First-principles data

compound; space group; functional; volume [Å³/atom]; experimental value
CrB-type ZrPd; -; OFR2; 18.7; -
CaC2-type LuC2; I4/mmm; DFT (PBE); 12.8; -
Na2W2O7; Cmce; hybrid DFT (HSE06); 14.6; volume 14.36 Å³/atom (diffraction)
PrPt; #62; B3LYP; 25.8; -
vysotskite (palladium sulfide); #84; rev-vdW-DF2; 17.4; volume 17.07 Å³/atom (diffraction)
smithsonite (zinc carbonate); #167; revPBE; 10.1; volume 9.39 Å³/atom (diffraction)
CoCO3; R-3c; HSEsol; 9.1; volume 9.37 Å³/atom (diffraction)
europium(III) fluoride; #62; optB88-vdW; 12.9; volume 12.74 Å³/atom (diffraction)